- TaWMoS6 (P3m1), ε_biax = -1.5% in the (0001) plane: r²SCAN+D3(BJ) cell parameter a 3.174 Å, c 18.42 Å, ρ_calc 6.748 g/cm^3, average distance from each atom to its closest neighbor 2.412 Å, shortest W–neighbor distance in the first coordination shell 2.404 Å, longest W–X distance (X = first-shell neighbor) 2.405 Å
- antifluorite Li2Te, pressurized to 6 GPa: PBEsol cell parameter a 6.112 Å, ρ_calc 4.115 g/cm^3, average distance from each atom to its closest neighbor 2.647 Å, shortest Li–neighbor distance in the first coordination shell 2.647 Å, longest Li–X distance (X = first-shell neighbor) 2.647 Å, volume change -14.79 %; vs measured: Li2Te (antifluorite, Fm-3m) at ambient pressure: a = 6.517 Å; Li2Te (fluorite, Fm-3m) at ambient pressure: density = 3.39 g/cm³ (X-ray)
- CaSnO2, 2D sheet: PBE cell parameter a 4.413 Å, cell length b 7.298 Å, average distance from each atom to its closest neighbor 2.157 Å, thickness excluding van der Waals radii 2.027 Å, shortest Sn–neighbor distance in the first coordination shell 2.115 Å, longest Sn–X distance (X = first-shell neighbor) 2.336 Å
- CaCNSb (R3m), at 1.5 GPa: PBEsol cell parameter a 4.129 Å, c 17.44 Å, ρ_calc 3.635 g/cm^3, average distance from each atom to its closest neighbor 1.722 Å, shortest Ca–neighbor distance in the first coordination shell 2.474 Å, longest Ca–X distance (X = first-shell neighbor) 2.474 Å
- Li2PNO2 (Cmc2_1), ε_biax = +2% in the (010) plane: PBEsol cell parameter a 9.212 Å, cell length b 5.342 Å, c 4.796 Å, ρ_calc 2.557 g/cm^3, average distance from each atom to its closest neighbor 1.705 Å, shortest P–neighbor distance in the first coordination shell 1.561 Å; vs measured: Li2PNO2 (Cmc21): a = 9.069, b = 5.4, c = 4.686 Å (powder X-ray diffraction, on the paper's own axes)
- La2Y2N3F3 (Pm), -1.6% [001] uniaxial strain: PBE cell parameter a 6.549 Å, cell length b 3.751 Å, c 7.030 Å, ρ_calc 5.342 g/cm^3, average distance from each atom to its closest neighbor 2.329 Å, shortest F–neighbor distance in the first coordination shell 2.279 Å
- ordered Cd0.25Zn0.75Te (P-43m): PBEsol cell parameter a 6.175 Å, ρ_calc 5.776 g/cm^3, average distance from each atom to its closest neighbor 2.658 Å
- LaPb2TaO6 (C2/m), ε_biax = +1.2% in the (001) plane: r2SCAN cell parameter a 10.19 Å, cell length b 5.974 Å, c 6.208 Å, ρ_calc 8.813 g/cm^3, average distance from each atom to its closest neighbor 2.139 Å, shortest Ta–neighbor distance in the first coordination shell 1.978 Å